Simulation summary

Compound & Symmetry & Case & Theory & Remark & Result & experiment \\
\hline
tetragonal Al3 Sc2 & P4/m, #83 & - & optB88-vdW & - & volume 18.7 Å³/atom & - \\
orthorhombic Al1 Nb2 O8 Ti1 & C222, #21 & - & MACE-MPA-0 (machine-learned potential) & - & volume 12.3 Å³/atom & - \\
orthorhombic Ga1 In1 P4 Sb2 & Amm2, #38 & - & HSE & - & DOS near E$_{F}$ (about ±0.4 eV) 0.211 states/eV per atom; frequency of the highest optical mode at Γ in the computed cell 297.1 cm⁻¹ & - \\
rhombohedral C7 Si4 Zr3 & R3m, #160 & - & r²SCAN & - & average electron effective mass 0.57 m_0 & - \\
monoclinic Cd1 Hg2 Mg1 S4 & Cm, #8 & - & GGA-PBEsol & - & m$_{h}$* (harmonic average over directions) 0.179 m_0; Hill-averaged shear modulus G$_{H}$ 16.52 GPa; Young's modulus (Voigt–Reuss–Hill average) 45.37 GPa; Voigt-Reuss-Hill Poisson ratio ν$_{VRH}$ 0.373; polycrystalline longitudinal elastic wave velocity v$_{l}$ 3.798 km/s & - \\
orthorhombic Ba4 Cd1 Zn1 & Cmmm, #65 & -4.5% biaxial strain in (001), no Poisson relaxation & HSE & without LO-TO splitting & highest optical phonon frequency at Γ 109 cm⁻¹ & - \\
hexagonal Ba1 Pt1 Zn1 & P6$_{3}$/mmc, #194 & - & SevenNet-l3i5 (machine-learned potential) & - & lowest q = 0 optical phonon frequency ν$_{opt}$ (minus sign if imaginary) 43.58 cm⁻¹ & - \\
orthorhombic Al1 La5 & Cmmm, #65 & - & TM & - & DOS near E$_{F}$ (about ±0.2 eV) 1.339 states/eV per atom & - \\
Ca2V2O7 & P-1 & +3% uniaxial strain along [010] & HSE & - & calculated E$_{g}$ (direct) 4.560 eV & unstrained Ca2V2O7 (P-1): band gap = 2.67 eV (powder, UV-visible absorption edge) \\
chalcopyrite CdGeP2 & I-42d & -1.5% uniaxial strain along [001] & GGA-PBEsol & without LO-TO splitting & highest optical phonon frequency at Γ 381 cm⁻¹ & - \\
V2Os & P-3m1 & - & r2SCAN-L & - & E$_{f}$ -0.41 eV per atom & - \\
BaNiZnF6 & P312 & - & GGA-PBEsol & - & lowest q = 0 optical phonon frequency ν$_{opt}$ (minus sign if imaginary) 73.11 cm⁻¹ & - \\
cubic Au1 Ni2 & Fd$\bar{3}$m, #227 & - & PBEsol+SOC & - & DOS near E$_{F}$ (about ±0.2 eV) 1.035 states/eV per atom & - \\
monoclinic S1 Se2 Sn4 Te1 & P2/m, #10 & - & HSE & - & lowest q = 0 optical phonon frequency ν$_{opt}$ (minus sign if imaginary) -92.44 cm⁻¹ & - \\
cubic K1 Na3 S4 Ti1 & P$\bar{4}$3m, #215 & - & HSE & - & E$_{f}$ -1.36 eV per atom & - \\
FeSi2 & Fm-3m & +1.2% biaxial strain in the (001) plane & GGA-PBEsol & - & DOS near E$_{F}$ (about ±0.2 eV) 0.860 states/eV per atom; mean Fermi velocity ⟨v$_{F}$⟩ 4.084 10⁵ m/s; energy relative to the unstrained structure 1.116 meV atom⁻¹; mean in-plane stress (negative in compression) 1.525 GPa & - \\
tetragonal Mo1 Ru2 Zr3 & P4/mmm, #123 & - & HSE & without LO-TO splitting & highest optical phonon frequency at Γ 277 cm⁻¹ & - \\
BaSrAuSb & F-43m & - & GGA-PBEsol & without LO-TO splitting & highest optical phonon frequency at Γ 109 cm⁻¹ & - \\
cubic Se8 Sr6 Zr1 & Fm$\bar{3}$m, #225 & at the lattice parameters of Ca$_{6}$ZrSe$_{8}$ & HSE & - & calculated band gap 2.46 eV & - \\
monoclinic C1 Ge1 Sn4 & Cm, #8 & - & GGA-PBEsol & - & DOS near E$_{F}$ (about ±0.2 eV) 0.148 states/eV per atom; Hill-averaged shear modulus G$_{H}$ 30.20 GPa; Young's modulus (Voigt–Reuss–Hill average) 77.66 GPa; Voigt-Reuss-Hill Poisson ratio ν$_{VRH}$ 0.286; polycrystalline longitudinal elastic wave velocity v$_{l}$ 4.062 km/s; polycrystalline transverse sound velocity 2.225 km/s & - \\
orthorhombic tin dioxide & Fddd, #70 & - & GGA-PBEsol & - & frequency of the highest optical mode at Γ in the computed cell 724.8 cm⁻¹ & - \\
tetragonal Ni1 Pd1 Si1 & P4/nmm, #129 & - & HSE & - & C$_{33}$ 358.0 GPa; C$_{44}$ 90.68 GPa; Voigt-Reuss-Hill Poisson ratio ν$_{VRH}$ 0.331; polycrystalline longitudinal elastic wave velocity v$_{l}$ 5.969 km/s; polycrystalline transverse sound velocity 2.998 km/s; Debye temperature from elastic constants 431.9 K & - \\
rhombohedral In2 Mg1 O6 Sn1 & R3, #146 & - & GGA-PBEsol & - & lowest q = 0 optical phonon frequency ν$_{opt}$ (minus sign if imaginary) 133.3 cm⁻¹; mean high-frequency relative permittivity 4.513; orientationally averaged refractive index in the long-wavelength limit 2.124; signed birefringence (n$_{ε}$ − n$_{ω}$) -0.054 & - \\
orthorhombic hafnium monosilicide & Cmcm, #63 & - & optB88-vdW & doubtful & mean Fermi velocity ⟨v$_{F}$⟩ 5.207 10⁵ m/s & - \\
trigonal Be2 Pb1 S3 & P$\bar{3}$m1, #164 & - & r²SCAN & - & volume 16.4 Å³/atom & - \\
chalcopyrite zinc germanium arsenide & - & - & LDA & - & volume 21.7 Å³/atom & volume = 22.40 Å³/atom (diffraction) \\
hexagonal C2 Ge1 Si1 & P$\bar{6}$m2, #187 & uniaxially strained by -0.5% along [11$\bar{2}$0] & HSE06+D3(BJ) & - & calculated band gap 2.11 eV & - \\
W3Si2 & P4/mbm & - & rMS-RPBEl & - & E$_{f}$ 0.05 eV per atom & - \\
tetragonal Al1 Pd1 Rh1 Zn1 & P4mm, #99 & at 3 gigapascals & r²SCAN & - & volume 13.4 Å³/atom & - \\
orthorhombic Mo1 Se4 Te4 W3 & Pmm2, #25 & - & r2SCAN+rVV10 & - & m$_{h}$* (harmonic average over directions) 1.179 m_0 & - \\
rhombohedral Al1 As5 Ga3 In1 & R3m, #160 & - & AK13 & - & m$_{h}$* (harmonic average over directions) 0.243 m_0 & - \\
hexagonal boron nitride & - & [0001]–[1$\bar{1}$00] shear strain: +4.5% & rVV10 & - & lowest q = 0 optical phonon frequency ν$_{opt}$ (minus sign if imaginary) 44.62 cm⁻¹ & - \\